Task: estimate the DFT-r2SCAN result for La2MgPtO6 (space group P21/c).
Answer: E_form -2.75 eV atom⁻¹

Q: What does r²SCAN+rVV10 give for AgScP2Se6 (space group P-31c)?
A: The E_form is -0.63 eV atom⁻¹.

Task: estimate the DFT-r2SCAN result for GdRh3H4 (space group Pm-3n).
Answer: E_form -0.30 eV atom⁻¹

Task: estimate the DFT-r2SCAN result for Cs2PbAuF6 (space group Fm-3m).
Answer: E_form -2.23 eV atom⁻¹

Task: estimate the DFT-r2SCAN result for half-Heusler MnAuSn.
Answer: E_form -0.26 eV atom⁻¹

Q: What does DFT-PBE give for CuB6S3 (space group C2/m)?
A: The E_form is -0.16 eV atom⁻¹.

Task: estimate the DFT-r2SCAN result for PbCd2O4 (space group Pbam).
Answer: E_form -1.18 eV atom⁻¹

Q: What does DFT-r2SCAN give for Eu2MgF6 (space group P-3)?
A: The E_form is -3.98 eV atom⁻¹.

Q: What does DFT-r2SCAN give for PmAu5Zn (space group P4_2/mmc)?
A: The E_form is -0.50 eV atom⁻¹.

Task: estimate the r²SCAN+rVV10 result for Cs2WO3Te (space group Cmc21).
Answer: E_form -1.95 eV atom⁻¹

Q: What does r²SCAN+rVV10 give for beryllium metaphosphate (BeP2O6) (space group P4_32_12)?
A: The E_form is -2.52 eV atom⁻¹.

Task: estimate the DFT-r2SCAN result for Ce2B3C5 (space group Amm2).
Answer: E_form -0.33 eV atom⁻¹

Task: estimate the DFT-PBE result for Ba2MgAs2 (space group Cmc2_1).
Answer: E_form -1.07 eV atom⁻¹

Q: What does r²SCAN+U give for RbCrCl2 (space group P4/mmm)?
A: The E_form is -1.36 eV atom⁻¹.

Task: estimate the DFT-r2SCAN result for copper molybdate (CuMoO4) (space group I4_1/a).
Answer: E_form -1.53 eV atom⁻¹
When CuMoO4 (P-1) is measured, the formation enthalpy is -226.6 kcal/mol.

Q: What does r²SCAN+rVV10 give for melanothallite (Cu2OCl2)?
A: The E_form is -0.80 eV atom⁻¹.
Experimentally, it has a formation enthalpy of -384.6 kJ/mol, or -0.7973 eV/atom (298 K).

Task: estimate the r²SCAN+U result for V3F8 (space group R-3).
Answer: E_form -3.09 eV atom⁻¹

Q: What does r²SCAN+U give for SrFeO4 (space group Pnma)?
A: The E_form is -1.67 eV atom⁻¹.

Q: What does DFT-PBE give for EuNi2B2C (space group I4/mmm)?
A: The E_form is -0.39 eV atom⁻¹.

Task: estimate the DFT-r2SCAN result for TlTiWO5F (space group Ima2).
Answer: E_form -2.41 eV atom⁻¹

Q: What does r²SCAN+rVV10 give for Sr2ZnBi2 (space group Pmmn)?
A: The E_form is -0.85 eV atom⁻¹.

Task: estimate the r²SCAN+rVV10 result for Cs2TiCl4F2 (space group C2/m).
Answer: E_form -2.67 eV atom⁻¹

Task: estimate the DFT-PBE result for K2SrSmH6 (space group P4/nmm).
Answer: E_form -0.40 eV atom⁻¹

Q: What does r²SCAN0 give for Rb2TlScF6 (space group F-43m)?
A: The E_form is -3.36 eV atom⁻¹.

Task: estimate the r²SCAN+U result for Co8O9 (space group P-31m).
Answer: E_form -1.15 eV atom⁻¹

Q: What does DFT-r2SCAN give for AuGaBi (space group Cmce)?
A: The E_form is -0.05 eV atom⁻¹.

Task: estimate the DFT-r2SCAN result for BaSbO3 (space group C2/c).
Answer: E_form -2.20 eV atom⁻¹

Q: What does DFT-r2SCAN give for Ba2InOsO6 (space group Fm-3m)?
A: The E_form is -2.23 eV atom⁻¹.

Q: What does DFT-PBE give for H6Si5O7 (space group C2)?
A: The E_form is -1.60 eV atom⁻¹.

Task: estimate the DFT-r2SCAN result for Sc2HfWOs2 (space group P4/mmm).
Answer: E_form -0.20 eV atom⁻¹

Q: What does DFT-r2SCAN give for VSe (space group P63/mmc)?
A: The E_form is -1.06 eV atom⁻¹.

Task: estimate the r²SCAN+D4 result for alpha-tungsten hexachloride.
Answer: E_form -1.11 eV atom⁻¹
When it is measured, the formation enthalpy is -602.5 kJ/mol (298 K).